Computed values

| formula | space group | system | theory | remark | result | lab value |
|---|---|---|---|---|---|---|
| TaNBr | P3m1 | at 4.5 GPa | PBEsol | - | D(E) averaged from about 0.4 eV below to about 0.4 eV above EF 0.399 states/eV per atom | - |
| CsW2O6 | Fd-3m | +2% biaxial strain in the (001) plane | PBEsol | doubtful: the average over energy may be far from the value at the Fermi level itself, and can even change the other way | D(E) averaged from about 0.4 eV below to about 0.4 eV above EF 0.506 states/eV per atom | - |
| Sn2SeTe3 | P3m1 | - | r2SCAN | doubtful | D(E) averaged from about 0.4 eV below to about 0.4 eV above EF 0.513 states/eV per atom | - |
| Au-In-Bi compound Au10InBi | C2 | -0.5% biaxial strain parallel to (100) | PBE | - | D(E) averaged from about 0.4 eV below to about 0.4 eV above EF 0.293 states/eV per atom; strain energy 0.373 meV/atom; mean in-plane normal stress in the tension-positive convention -0.718 GPa | - |
| Zr-Fe-Ga compound ZrFe6Ga6 | Immm | - | PBE | - | D(E) averaged from about 0.4 eV below to about 0.4 eV above EF 0.585 states/eV per atom; DOS spin polarization near EF -26.62 %; highest spin moment of any atom 1.814 μB | - |
| vanadium tantalum oxide (VTaO4) | I41md | - | PBE | - | D(E) averaged from about 0.4 eV below to about 0.4 eV above EF 0.351 states/eV per atom; DOS spin polarization near EF 98.30 %; highest spin moment of any atom 1.786 μB; energy relative to the Cmc21 phase -186.6 meV/atom | - |
| titanium carbide (Ti8C5) | R-3m | - | PBE | - | D(E) averaged from about 0.4 eV below to about 0.4 eV above EF 0.492 states/eV per atom | - |
| MoSe2 | Pa-3 | at 3 GPa | PBEsol | - | D(E) averaged from about 0.4 eV below to about 0.4 eV above EF 0.684 states/eV per atom; DOS spin polarization near EF -10.03 %; highest spin moment of any atom 1.521 μB | - |
| Co-Pd compound Co3Pd | Imm2 | without spin polarization | LDA | - | D(E) averaged from about 0.4 eV below to about 0.4 eV above EF 2.536 states/eV per atom | - |
| L10 FePd | P4/mmm | ferromagnetic (001) sheets with alternating magnetization | PBEsol | - | D(E) averaged from about 0.4 eV below to about 0.4 eV above EF 1.026 states/eV per atom; highest spin moment of any atom 2.905 μB; E − EFM (reference started ferromagnetic) 66.88 meV per Fe atom | FePd (P4/mmm): ordered moment 3.01 μB (for Fe, extrapolated from room temperature to 0 K, by neutron diffraction) |
| osmium iron boride (OsFe3B8) | Amm2 | - | PBE | - | D(E) averaged from about 0.4 eV below to about 0.4 eV above EF 0.338 states/eV per atom | - |
| sodium vanadium sulfide (NaVS2) | C2/m | - | PBE | - | D(E) averaged from about 0.4 eV below to about 0.4 eV above EF 0.654 states/eV per atom; highest spin moment of any atom 1.705 μB | - |
| tantalum tungsten nitride (Ta5WN6) | P-31m | - | PBEsol | - | D(E) averaged from about 0.4 eV below to about 0.4 eV above EF 0.292 states/eV per atom | - |
| indium arsenide (InAs) | Immm | - | PBEsol | - | D(E) averaged from about 0.4 eV below to about 0.4 eV above EF 0.511 states/eV per atom; VRH shear modulus G 27.56 GPa; E_VRH 73.27 GPa; ν (Hill average) 0.329; longitudinal sound speed in the polycrystalline material 3.940 km/s; transverse elastic wave velocity in the polycrystal 1.987 km/s | InAs (F-43m): shear modulus 28 GPa, Young's modulus 76 GPa (polycrystal), Poisson's ratio 0.28 (polycrystal), longitudinal speed of sound 4.2 km/s, transverse speed of sound 2.35 km/s |
| Ga5BN3P3 | Cm | - | r2SCAN+SOC | - | D(E) averaged from about 0.4 eV below to about 0.4 eV above EF 0.030 states/eV per atom | - |
| lacunar spinel Mo4GaSe8 | - | +1.6% biaxial strain in (001), no Poisson relaxation | PBEsol | doubtful | D(E) averaged from about 0.4 eV below to about 0.4 eV above EF 0.380 states/eV per atom | - |